GGA-PBEsol run on delta-hafnium nitride finished: mass per unit volume = 13.97 g cm⁻³, a-axis lattice constant = 4.507 Å; vs experimental value: density 13.8 g/cm³ (NaCl type, X-ray density), a = 4.527 Å (powder X-ray diffraction)
PBE+D3(BJ) run on niobium disulfide (P-3m1) finished: mass per unit volume = 4.779 g cm⁻³, mean nearest-neighbour distance = 2.467 Å, a-axis lattice constant = 3.318 Å, lattice parameter c = 5.723 Å, mean distance d_avg of the 6 nearest atoms from the Nb site = 2.467 Å; vs experimental value: NbS2 (P-3m1): a = 3.42, c = 5.938 Å (film, 293 K, synchrotron powder XRD); NbS2 (rhombohedral, R3m): density 4.4 g/cm³ (298 K)
GGA-PBEsol run on NaCl-type lanthanum monoselenide finished: mass per unit volume = 6.626 g cm⁻³, mean nearest-neighbour distance = 3.011 Å, a-axis lattice constant = 6.022 Å, mean distance d_avg of the 6 nearest atoms from the Se site = 3.011 Å; vs experimental value: a = 6.067 Å (fcc)
GGA-PBEsol run on CsMn2P2 (I4/mmm), spins antiparallel between neighbouring (110) planes finished: mass per unit volume = 4.836 g cm⁻³, mean nearest-neighbour distance = 2.504 Å